Formula  Space group  Case  Method  Remark  Average volume per atom [Å³ per atom]  experimental value
HgZnTe2  I-42d  at 3 GPa  N12  -  30  -
orthorhombic BaAgZnAl2  Imm2, no. 44  -  BEEF-vdW  -  24  -
Cs2MoF5  P4/mmm  +1.5% biaxial strain in the (001) plane  r2SCAN  not the ground state  24  -
OF2  I41/amd  -  rVV10  doubtful: two programs disagree under rVV10  16  -
triclinic Rb2As2Cl3F5  P1, no. 1  -  PET-MAD-S 1.6 (machine-learned potential)  -  26  -
monoclinic Nb3Mo  C2/m, no. 12  -  SOGGA  -  17  -
tetragonal ordered In0.75Al0.25P  I-42m, no. 121  under biaxial strain of -0.8% in the (100) plane  r2SCAN  -  24  -
tetragonal ordered Fe3Sn0.5Ge0.5  P4/mmm, no. 123  -  MACE-MPA-0 (machine-learned potential)  -  13  -
wakefieldite (yttrium orthovanadate)  -  -  r2SCAN+D3(BJ)  -  13  volume 13.28 Å³/atom (diffraction)
monoclinic magnesium molybdate (MgMoO4)  P2_1/c, no. 14  -  r2SCANh+SOC  -  26  MgMoO4 (C2/m): volume 13.23 Å³/atom (293 K, diffraction)
monoclinic In2C3N6  C2/m, no. 12  uniaxial [100] strain of -1.5%  r2SCAN  -  12  -
orthorhombic dicobalt carbide (Co2C)  Pnnm, no. 58  -  MACE-MPA-0 (machine-learned potential)  -  9  volume 9.38 Å³/atom (diffraction)
monoclinic K4PdPtS4  Cm, no. 8  -  r2SCAN+D3(BJ)-ATM+SOC  -  24  -
wurtzite-derived Zn3MoN4  -  under biaxial strain of -3% in the (001) plane  PET-OMat-S (machine-learned potential)  -  12  unstrained Zn3MoN4 (Pmn21): volume 12.33 Å³/atom (295 K, diffraction)
Mg3Zn4S5Se2  R3m  -  PBEsol  -  21  -
rhombohedral LaBN2  R-3m, no. 166  under biaxial strain of -0.75% in the (10-10) plane  r2SCAN  -  17  unstrained LaBN2 (P-1): volume 12.64 Å³/atom (diffraction)
trigonal ordered Ta0.5Nb1.5CP  P3m1, no. 156  -  r2SCAN  -  14  -
CdAlSiN3  P21  -3% biaxial strain in the (100) plane  HSEsol  -  11  -
orthorhombic lithium hydrogen selenide (LiHSe)  Ama2, no. 40  -  LDA  -  17  -
rhombohedral Al6Si5  R-3c, no. 167  under biaxial strain of -0.8% in the (0001) plane  HSE06  -  19  -
trigonal Cs2YLuS4  P-3m1, no. 164  -  PBEsol  -  27  -
monoclinic ordered GaAs0.5Sb0.5  Cm, no. 8  -  PBEsol  -  25  -
rhombohedral MgZn2In2O6  R3m, no. 160  under biaxial strain of -1% in the (11-20) plane  r2SCAN  -  13  -
tetragonal ordered Sc0.25Ga0.5Al0.25N  P-42m, no. 111  -  PBEsol  -  12  -